a (112̄0)-oriented VMoN₂ surface (space group P6̄m2) (5.6-Å-thick slab) was studied in DFT (PBE), where its D(E) averaged from about 0.2 eV below to about 0.2 eV above EF equals 0.723 states/eV per atom. ordered K₀.₇₅Na₀.₂₅H (space group Pm3̄m) was studied in DFT (PBE), where its bulk elastic modulus equals 16 GPa. A neutral Li interstitial in orthorhombic SrH₂ (24 atoms/cell) was studied in DFT (PBE) (remark: doubtful: the moment doesn't fit the electron count, so bands are partly filled on this k-mesh), where its net spin magnetic moment per cell equals 0.750 μB and its largest on-site spin moment equals 0.030 μB. Pb₂Si₄C₃Ge₃ (space group Cm) was studied in DFT (r2SCAN) (remark: doubtful: it includes the strain energy of another functional's geometry), where its formation energy equals 0.46 eV atom⁻¹. Within r2SCAN+rVV10, a (010)-oriented HfSnO₄ surface (space group Cmmm) (13.8-Å-thick slab) is found to have an E_vac − E_VBM of 7.67 eV. Within PET-OMat-S (machine-learned potential), zinc-blende ScN is found to have a cell volume per atom of 14.7 Å³/atom. In experiments on ScN (Fm-3m), the volume is 11.39 Å³/atom (diffraction). Within hybrid DFT (HSE06), a two-dimensional structure of MoSeTe (space group P6₃mc) (2-layer-thick film) is found to have a calculated smallest valence-to-conduction band gap at the same k-point of 1.301 eV. Within PBE+D3, a (110)-oriented zinc-blende CdS surface (space group F4̄3m) (10.3-Å-thick slab) is found to have a surface energy per unit area of 0.62 J/m^2. Within DFT (LDA), In incorporated on the Hf sublattice (next to 6 S) in ordered HfS₁.₅Se₀.₅ (space group P3m1) (substitution level 1/8) (remark: doubtful: it includes the strain energy of another functional's geometry) is found to have a ΔE_sub of 4.40 eV. A two-dimensional structure of ordered InSe₀.₅S₀.₅ (space group R3m) (1 ML) was studied in HSE06@PBE (remark: doubtful), where its EA equals 4.30 eV. A two-dimensional structure of GeBi₂Te₄ (space group R3m) (1 ML) was studied in rVV10 (remark: doubtful), where its E_vac − E_VBM equals 4.77 eV. Within HSE06@PBE, In₂NCl (space group Pmn2₁) is found to have a calculated smallest valence-to-conduction band gap at the same k-point of 1.873 eV. Sr₂MgB₂O₆ (space group C2/m) was studied in DFT (PBE), where its formation energy equals -2.81 eV atom⁻¹. GeSi3O8 (space group Cmmm) was studied in DFT (PBE), where its unit-cell edge length a equals 6.046 Å, its length of lattice vector b equals 6.098 Å and its unit-cell edge length c equals 5.500 Å. The (110) surface plane of sinoite (Si₂N₂O) (14.2-Å-thick slab) was studied in DFT (PBE), where its surface energy per unit area equals 1.81 J/m^2. Within LAK, a (100)-oriented ordered In₀.₆Ga₀.₄As surface (space group I4̄m2) (4.3-Å-thick slab) is found to have an EA of 3.82 eV.